| crystal | space group | case | theory | calculated E_gap [eV] | expt. |
|---|---|---|---|---|---|
| chromium(II) chloride | Pnnm, No. 58 | - | PBE | 1.3 | - |
| Tl2S | R3 | on the r2SCAN+rVV10 structure | evGW0 | 1.6 | band gap 1.12 eV (anti-CdI2-type superstructure, optical absorption) |
| CsBiGeS4 | P21/c | - | BEEF-vdW | 2.1 | CsBiGeS4 (monoclinic): band gap 2.28 eV |
| Na3VB6O13 | P212121, No. 19 | at the r2SCAN geometry | LC-ωPBE | 10.9 | - |